{"formula": "ZnRuAs", "sg": "P-62m", "xc": "r2SCAN", "calculated band gap [eV]": 0.00}
{"formula": "Rb2AsCl5", "sg": "I4mm", "xc": "MGGAC", "calculated band gap [eV]": 3.85}
{"formula": "LaBiAl2O6", "sg": "R3", "xc": "HSE06", "calculated band gap [eV]": 4.70}
{"formula": "Ge3S2Se", "sg": "Cmcm", "xc": "optB88-vdW", "calculated band gap [eV]": 0.43}
{"formula": "Ti2PtCuAl2", "sg": "P-6m2", "xc": "HSE06", "calculated band gap [eV]": 0.00}
{"formula": "Si", "sg": "Ia-3", "case": "+0.5% biaxial strain in the (110) plane", "xc": "SCC-DFTB (tight binding)", "calculated band gap [eV]": 0.00, "measured": "unstrained Si (Ia-3): band gap = 0.03 eV (far-infrared transmission)"}
{"formula": "AgMgSn", "sg": "I4mm", "xc": "r2SCAN", "calculated band gap [eV]": 0.00}
{"formula": "ZnHfO3", "sg": "R3c", "xc": "rev-vdW-DF2", "calculated band gap [eV]": 3.59}
{"formula": "ordered In0.5Al0.5P0.5As0.5", "sg": "R3m", "case": "-1% isotropic strain within the (0001) plane", "xc": "HSE06", "calculated band gap [eV]": 2.02}
{"formula": "4H-silicon carbide", "case": "under an applied pressure of 7.5 GPa", "xc": "r2SCAN0", "calculated band gap [eV]": 4.15, "measured": "SiC (4H, P63mc) at ambient pressure: band gap = 3.26 eV (below 5 K)"}
{"formula": "Zr2NiAu", "sg": "P4mm", "xc": "revTPSS", "calculated band gap [eV]": 0.00}
{"formula": "wurtzite cadmium selenide", "xc": "WC", "calculated band gap [eV]": 0.65, "measured": "band gap = 1.7 eV (hexagonal)"}
{"formula": "ordered Rb0.5Cs0.5YSe2", "sg": "P-6m2", "xc": "vdW-DF3-opt2", "calculated band gap [eV]": 1.86}
{"formula": "ordered Sr2AuAs0.5P0.5", "sg": "P2/m", "xc": "HSE06", "calculated band gap [eV]": 0.81}
{"formula": "Sr2RuGa", "sg": "R3m", "case": "under an applied pressure of 4.5 GPa", "xc": "LDA", "remark": "doubtful: it relaxed to a cell whose proportions differ from the given one's by over 8%", "calculated band gap [eV]": 0.00}
{"formula": "Mg3Zn4Te7", "sg": "R3m", "xc": "HSE06", "calculated band gap [eV]": 2.31}